{"compound": "Ca6FO5(010) surface", "space_group": "C2/m", "system": "t_film = 5.1 Å", "method": "HISS", "remark": "doubtful: it includes the strain energy of another functional's geometry", "surface energy [J/m²]": 1.57}
{"compound": "Th2N2S", "space_group": "P-3m1", "method": "HSE06", "computed band gap [eV]": 2.41}
{"compound": "AuSiY", "space_group": "Cmc21", "method": "SCAN+rVV10", "volume [Å³ per atom]": 20.3, "experimental value": "AuSiY (P63mc): volume = 20.03 Å³/atom (diffraction)"}
{"compound": "MoSiTa", "space_group": "P-62m", "method": "HISS", "density of states within about 0.4 eV of the Fermi level [states/eV per atom]": 0.253}
{"compound": "ordered AgCl0.5Br0.5", "space_group": "I-42d", "system": "substitutional S impurity at the Cl site (S_Cl), 1 of 8 replaced", "method": "PET-OMat-S (machine-learned potential)", "remark": "doubtful: it relaxed to a cell whose proportions differ from the given one's by over 8%", "substitution energy [eV]": 1.46}
{"compound": "Pt2Si2Zr", "space_group": "P4/nmm", "method": "r2SCAN-L", "density of states within about 0.4 eV of the Fermi level [states/eV per atom]": 0.411}
{"compound": "NZr3", "space_group": "R-3c", "method": "MACE-MPA-0 (machine-learned potential)", "formation energy [eV per atom]": -0.94}
{"compound": "Na2CdSiSe2S2", "space_group": "C2", "method": "r2SCAN+D3(BJ)", "remark": "doubtful: it includes the strain energy of another functional's geometry", "energy of mixing from Na2CdSiSe4 and Na2CdSiS4 in the I-42m structure [meV/atom]": 3.584}
{"compound": "InAl3P2Sb2", "space_group": "R3m", "system": "(11-20) surface, 10.5 Å film", "method": "PBEsol+D3", "ionization potential [eV]": 4.94}
{"compound": "EuRhSi3", "space_group": "I4mm", "method": "HSE06", "computed band gap [eV]": 0.00}
{"compound": "As2S3Sb4Se6", "space_group": "P-1", "method": "r2SCAN+D3(BJ)", "formation energy [eV per atom]": -0.24}
{"compound": "Al3Ni2Ru3Ti2", "space_group": "C2/m", "method": "MACE-MPA-0 (machine-learned potential)", "shear modulus (Hill average) [GPa]": 82.82, "Young's modulus (Hill average) [GPa]": 216.9, "Poisson's ratio (Hill average)": 0.309, "longitudinal speed of sound in a polycrystal [km/s]": 6.390, "transverse speed of sound in a polycrystal [km/s]": 3.358, "elastic Debye temperature [K]": 469.5}
{"compound": "BaMgLaBiO5", "space_group": "Imm2", "method": "MACE-MPA-0 (machine-learned potential)", "remark": "doubtful: the cell and its end members may not have kept one structure", "energy of mixing from BaMgLa2O5 and BaMgBi2O5 in the Immm structure [meV/atom]": 5.992}
{"compound": "Cu4Al", "space_group": "P-3m1", "system": "(0001) surface, 20.3 Å film", "method": "EAM (force field)", "surface energy [J/m²]": 1.29}
{"compound": "Ti2Pt2Se7Te", "space_group": "Pm", "system": "Fe substituting for Pt (next to 5 Se and 1 Te), 1 in 4", "method": "r2SCAN", "remark": "doubtful: it includes the strain energy of another functional's geometry", "substitution energy [eV]": 0.83}
{"compound": "GaHgITe", "space_group": "P3m1", "system": "2D form, 3-layer stack", "method": "optB88-vdW", "remark": "doubtful", "ionization potential [eV]": 4.60}